ZnSn$_2$O$_5$ (space group #63) by DFT-PBEsol => formation energy from the elements -1.66 eV/atom
wurtzite BeTe by DFT (LDA) (remark: doubtful: it includes the strain energy of another functional's geometry) => formation energy from the elements -0.36 eV/atom
SiS2 (space group P42/nmc) by PBE+D3(BJ) => formation energy from the elements -0.70 eV/atom; vs experiment: SiS2 (Ibam): formation enthalpy -250 kJ/mol (298 K, thermochemical tables)
B$_2$NP (space group #187) by rev-vdW-DF2 => formation energy from the elements 0.12 eV/atom